Computed values

PBE gives body-centered cubic tantalum a V/N of 18.2 A^3/atom. Measurements on it find a volume of 18.06 Å³/atom (diffraction).
PBE gives Ag5CuIn2 (Pmm2, no. 25) (remark: doubtful: it includes the strain energy of another functional's geometry) an E_form of 0.00 eV atom⁻¹.
PBEsol predicts that Bi2Ge2Te5 (Cm, no. 8) (under biaxial strain of +1% in the (010) plane) (remark: doubtful: the k-points may have missed a band edge, or a crossing of bands) has a computed VBM–CBM gap of 0.29 eV.
PBE gives hcp Au (P63/mmc) (-1.6% biaxial strain in the (11-20) plane) an electronic density of states near the Fermi level (within about 0.2 eV) of 0.317 states/eV per atom, an average Fermi velocity of 12.09 10⁵ m/s and a mean in-plane stress σ∥ (positive = tensile) of -1.449 GPa.
r2SCAN gives Al2C3Ta5 (R-3m, no. 166) a V/N of 13.7 A^3/atom.
GFN1-xTB (tight binding) gives WZ gallium arsenide (under biaxial strain of -3% in the (0001) plane) (remark: without LO-TO splitting) a highest-frequency Γ mode without LO–TO splitting of 240 cm-1. In the lab, GaAs (P63mc) shows a highest zone-centre phonon of 267 cm⁻¹ (nanostructure, Raman scattering at room temperature).
SevenNet-0 (machine-learned potential) predicts that CSi3 (P3m1) (+0.5% biaxial strain in the (0001) plane) has an E_strain of 0.242 meV atom⁻¹ and a mean in-plane stress σ∥ (positive = tensile) of 0.554 GPa.
PBE predicts that ZnO (zinc oxide) (F-43m, no. 216) has a computed VBM–CBM gap of 0.71 eV. Experimentally, it has a band gap of 3.27 eV (zinc blende).
PBE gives O8SiSn3 (Pmmm, no. 47) (+2% biaxial (010) strain at constant perpendicular cell length) a conduction-band effective mass of 0.16 m_e.
PBE+U gives CdCr2O6Y (Pm, no. 6) a magnetic moment of 0.50 μB/atom.
GW (G0W0@PBE) gives wurtzite indium phosphide (uniaxial [0001] strain of +1%) a computed VBM–CBM gap of 1.05 eV. When InP (P63mc) is measured, the band gap is 1.42 eV (nanostructure, 300 K, photoluminescence).
r2SCANh gives BiGeSbTe4 (R-3m, no. 166) (pressurized to 4 GPa) a computed VBM–CBM gap of 0.38 eV. As measured, BiGeSbTe4 (trigonal, R-3m) at ambient pressure has a band gap of 0.2 eV.